First-principles data

formula & symmetry & system & experiment & theory & remark & result \\
\hline
Fe3O4 & Cmcm & Ir substituting for Fe (site 1 of 2), 1 in 18 & - & r2SCAN meta-GGA & not the ground state; doubtful: the cells may differ in a second way, such as a distortion that only some of them made, so their differences needn't come from the stated change & spin polarisation near the Fermi level -78.31 %; net spin moment of the cell 78.99 μB; largest spin moment on one atom 3.945 μB \\
CaLaCo$_4$ & F$\bar{4}$3m & neutral antisite Ca on the Co sublattice ($\mathrm{Ca_{Co}}$), supercell size: 24 atoms & - & r2SCAN meta-GGA & - & density of states within about 0.4 eV of the Fermi level 0.834 states/eV per atom; spin polarisation near the Fermi level -49.08 %; net spin moment of the cell 16.37 μB; largest spin moment on one atom 1.528 μB \\
BaAu$_2$SnS$_4$ & I222 & (0 1 0) face, film thickness 7.7 Å & - & r2SCAN+SOC & - & electron affinity 4.05 eV \\
SnGe$_9$Si$_2$ & Cm & neutral antisite Sn on the Si sublattice ($\mathrm{Sn_{Si}}$) (site 2 of 2), 36-site supercell, all Δμ = 0 relative to the elemental phases & - & r2SCAN+SOC & doubtful: it includes the strain energy of another functional's geometry & defect formation energy 0.29 eV \\
Cd$_3$HgSe$_4$ & Pmn2$_1$ & (1 1 0) face, film thickness 11.3 Å & - & DFT (PBEsol) & - & ionization potential 5.62 eV \\
delafossite CuGaO2 & R-3m & Sb substituting for Ga, 25% Sb & undoped CuGaO2 (R-3m): band gap = 2.55 eV (powder, optical absorption) & r2SCAN meta-GGA & - & computed widest gap near the Fermi level 1.222 eV; computed gap between filled and empty levels 1.222 eV \\
Hf$_3$C$_2$N & P$\bar{3}$m1 & - & - & r2SCAN meta-GGA & - & lattice constant a 3.258 Å; lattice constant c 7.978 Å; density 12.99 g/cm³; mean distance to the nearest neighbour 2.281 Å; shortest distance between two atoms 2.258 Å \\
YHfIr$_2$ & P4/mmm & Nb replacing Hf ($\mathrm{Nb_{Hf}}$), site fraction 1/8 & - & GAM & - & density of states within about 0.4 eV of the Fermi level 0.696 states/eV per atom \\